* monoclinic ScHf5N6 [C2/m, monoclinic]: r²SCAN lattice parameter a 5.531 Å, b-axis lattice constant 9.596 Å, c lattice constant 5.529 Å
* rhombohedral Pd3Ni5 [R-3m, rhombohedral]: PBEsol lattice parameter a 2.611 Å, c lattice constant 49.53 Å
* monoclinic MgZn5SSe5 [Pm, monoclinic]: HSE06 lattice parameter a 6.983 Å, b-axis lattice constant 4.024 Å, c lattice constant 9.865 Å
* orthorhombic BaLaNO [Pmc21, orthorhombic], P-for-N substitution, doped with 25% phosphorus: HSE06 lattice parameter a 4.317 Å, b-axis lattice constant 7.412 Å, c lattice constant 6.257 Å, average distance from the impurity site to the 4 nearest atoms 2.853 Å, change in cell volume per atom 5.467 %
* monoclinic CdHg4Se3Te2 [C2, monoclinic]: r²SCAN lattice parameter a 6.352 Å, b-axis lattice constant 31.47 Å, c lattice constant 4.493 Å
* Ga2SiS [I-42d], Sb substituting for Si, 25% Sb: r²SCAN lattice parameter a 5.598 Å, c lattice constant 11.48 Å, average distance from the impurity site to the 4 nearest atoms 2.615 Å, change in cell volume per atom 4.437 %
* monoclinic RbCuTe3 [C2/c, monoclinic], Cd-for-Cu substitution, 1 in every 6 substituted: r²SCAN lattice parameter a 7.960 Å, b-axis lattice constant 10.78 Å, c lattice constant 8.035 Å, average distance from the impurity site to the 5 nearest atoms 2.915 Å, change in cell volume per atom 2.969 %
* triclinic GaPSe3Te [P1, triclinic], Si-for-Ga substitution, 1 in every 6 substituted: r²SCAN lattice parameter a 5.939 Å, b-axis lattice constant 6.112 Å, c lattice constant 6.249 Å, average distance from the impurity site to the 4 nearest atoms 2.355 Å, change in cell volume per atom -0.605 %
* hexagonal La3Pt2NiZn3 [P-62m, hexagonal]: r²SCAN lattice parameter a 7.433 Å, c lattice constant 3.991 Å
* AgSbTe [C2/m]: PBEsol lattice parameter a 7.528 Å, b-axis lattice constant 4.532 Å, c lattice constant 9.391 Å, theoretical density 7.406 g/cm^3, mean nearest-neighbour distance 2.799 Å, Ag–neighbour distance averaged over the 7 closest atoms 2.879 Å
* double perovskite LiLa2MoO6: HSE06 lattice parameter a 5.584 Å, b-axis lattice constant 5.702 Å, c lattice constant 9.632 Å; vs observed: a = 5.594, b = 5.692 Å (299.7 K, neutron powder diffraction, on the paper's own axes)
* trigonal Mo2VSe2Te4 [P3m1, trigonal], As-for-Se substitution (site 1 of 2), 1 in every 8 substituted: r2SCAN+rVV10 lattice parameter a 3.516 Å, c lattice constant 20.90 Å, average distance from the impurity site to the 3 nearest atoms 2.472 Å, change in cell volume per atom 0.676 %
* tetragonal CrIr8 [I4/mmm, tetragonal], Cu-for-Ir substitution (next to 1 Cr and 11 Ir), 1 in every 24 substituted: r²SCAN lattice parameter a 8.094 Å, c lattice constant 3.803 Å, average distance from the impurity site to the 12 nearest atoms 2.724 Å, change in cell volume per atom -0.431 %
* rhombohedral potassium dichloroiodate(I) [R-3m, rhombohedral], Se-for-I substitution, 1 in every 7 substituted: r²SCAN lattice parameter a 4.961 Å, c lattice constant 23.28 Å, average distance from the impurity site to the 2 nearest atoms 2.420 Å, change in cell volume per atom -1.113 %
* monoclinic germanium(II) sulfide [P21/m, monoclinic], Pb-for-Ge substitution, doped with 12.5% lead: r2SCAN+rVV10 lattice parameter a 4.286 Å, b-axis lattice constant 3.725 Å, c lattice constant 5.703 Å, average distance from the impurity site to the 3 nearest atoms 2.839 Å, change in cell volume per atom 3.461 %
* CuCr2O4 [Fd-3m]: r²SCAN lattice parameter a 8.297 Å; vs observed: a = 8.35 Å (spinel)
* trigonal HfTa3Nb2N6 [P3m1, trigonal]: r²SCAN lattice parameter a 2.982 Å, c lattice constant 16.77 Å
* trigonal sulphur [P32, trigonal]: r2SCAN+D3(BJ) lattice parameter a 7.558 Å, c lattice constant 4.366 Å
* monoclinic Li3AlGa2O6 [C2/m, monoclinic]: r²SCAN lattice parameter a 4.979 Å, b-axis lattice constant 8.629 Å, c lattice constant 5.049 Å
* ZrAl3 [C2/m]: r²SCAN lattice parameter a 5.650 Å, b-axis lattice constant 5.652 Å, c lattice constant 9.069 Å
* NiAl2, (100)-cut slab, ~13 Å thick ({111} of the parent cubic lattice): PBEsol lattice parameter a 2.798 Å, b-axis lattice constant 4.454 Å, mean nearest-neighbour distance 2.485 Å, vertical distance between the top and bottom atoms 11.18 Å
* monoclinic barium tungsten oxide [C2/c, monoclinic], P-for-O substitution, 1 in every 16 substituted: HSE06 lattice parameter a 5.731 Å, c lattice constant 13.12 Å, mean separation between the doped site and its nearest neighbour (NN) 2.270 Å, change in cell volume per atom 5.713 %
* orthorhombic copper selenophosphate [Pmn21, orthorhombic], B-for-Cu substitution (site 1 of 2), 1 in every 12 substituted: r²SCAN lattice parameter a 7.868 Å, b-axis lattice constant 6.568 Å, c lattice constant 6.288 Å, average distance from the impurity site to the 4 nearest atoms 2.083 Å, change in cell volume per atom -0.447 %
* trigonal Sn3Ge8Si [P3m1, trigonal], P-for-Ge substitution (site 4 of 8), 1 in every 24 substituted: r²SCAN lattice parameter a 4.152 Å, c lattice constant 20.48 Å, average distance from the impurity site to the 4 nearest atoms 2.540 Å, change in cell volume per atom -0.156 %
* tetragonal CuCr2Te4 [I41/amd, tetragonal], Ga-for-Cu substitution, 1 in every 4 substituted: r²SCAN lattice parameter a 7.981 Å, c lattice constant 11.28 Å, average distance from the impurity site to the 4 nearest atoms 2.639 Å, change in cell volume per atom 2.151 %
* rhombohedral LaCuO3 [R-3c, rhombohedral], Br-for-Cu substitution, 1 in every 8 substituted: r²SCAN lattice parameter a 5.524 Å, c lattice constant 13.41 Å, average distance from the impurity site to the 6 nearest atoms 1.866 Å, change in cell volume per atom 3.143 %
* T′-phase lanthanum copper oxide, Ca-for-Cu substitution, 1 in every 5 substituted: r²SCAN lattice parameter a 4.052 Å, c lattice constant 12.46 Å, average distance from the impurity site to the 4 nearest atoms 2.238 Å, change in cell volume per atom 1.740 %
* monoclinic Ag2Al2S3Te [C2, monoclinic], Cl-for-S substitution (site 1 of 2), 1 in every 12 substituted: r²SCAN lattice parameter a 12.05 Å, b-axis lattice constant 5.831 Å, c lattice constant 6.107 Å, average distance from the impurity site to the 4 nearest atoms 3.021 Å, change in cell volume per atom 2.309 %
* triclinic Zr2Sc16As6P9S3 [P1, triclinic], near configuration: r²SCAN lattice parameter a 8.461 Å, b-axis lattice constant 10.01 Å, c lattice constant 10.01 Å, closest separation of the Zr atom pair 3.626 Å
* rhombohedral La2PTe [R-3m, rhombohedral], I-for-Te substitution, 1 in every 7 substituted: r²SCAN lattice parameter a 4.367 Å, c lattice constant 22.48 Å, average distance from the impurity site to the 6 nearest atoms 3.376 Å, change in cell volume per atom 0.172 %
* NaCl-type tin monoarsenide: r²SCAN lattice parameter a 5.751 Å, theoretical density 6.762 g/cm^3, mean nearest-neighbour distance 2.875 Å, minimum atomic pair distance r_min 2.875 Å; vs observed: a = 5.68 Å (rock-salt)
* VAu3 [Pmmn]: PBEsol lattice parameter a 4.650 Å, b-axis lattice constant 5.821 Å, c lattice constant 4.817 Å